We ran r2SCAN meta-GGA on HgZn2Te3 (C2) (remark: without LO-TO splitting) and found that its top optical phonon is 186 cm-1.
We ran MACE-MPA-0 (machine-learned potential) on ReNi₈ (#139) and found that its bulk modulus is 230 GPa.
When V₅Mo₂ (#139) is calculated with r2SCAN meta-GGA, the density of states within about 0.2 eV of the Fermi level is 1.196 states/eV per atom.
We ran PET-MAD-S 1.6 (machine-learned potential) on YZn₂Al (#166) and found that its bulk modulus is 76 GPa.
We ran HSE06 hybrid DFT on W₂IrNi (#25) (under uniaxial strain of +3% in the [100] direction) and found that its volume is 14 Å³/atom.
When Zn₂ZrTiO₆ (#146) is calculated with r2SCAN+rVV10, the volume is 11 Å³/atom.
We ran HSE06 hybrid DFT on zinc molybdate (ZnMoO₄) (#14) (-1.5% biaxial (001) strain at constant perpendicular cell length) and found that its calculated band gap is 5.8 eV. In the lab, unstrained ZnMoO4 (wolframite, P2/c) shows a band gap of 3.22 eV.
When W₃NbC₄ (#35) is calculated with HSE06 hybrid DFT, the volume is 11 Å³/atom.
When Cs3WO3F3 (R3) is calculated with r2SCAN meta-GGA (remark: doubtful), the mean electron mass is 3.32 m_e.
When Ag₂Pd₃Sn₂ (#160) is calculated with OFR2, the volume is 18 Å³/atom.
When Hg₂Cd₃S₂Te₃ (#44) is calculated with PET-MAD-S 1.6 (machine-learned potential), the lowest optical phonon at the zone centre (negative if imaginary) is 14.93 cm⁻¹.
We ran HSE06 hybrid DFT on gadolinium vanadate (GdVO₄) (#88) (remark: without LO-TO splitting) and found that its top optical phonon is 876 cm-1. As measured, it has a highest zone-centre phonon of 830 cm⁻¹ (Raman).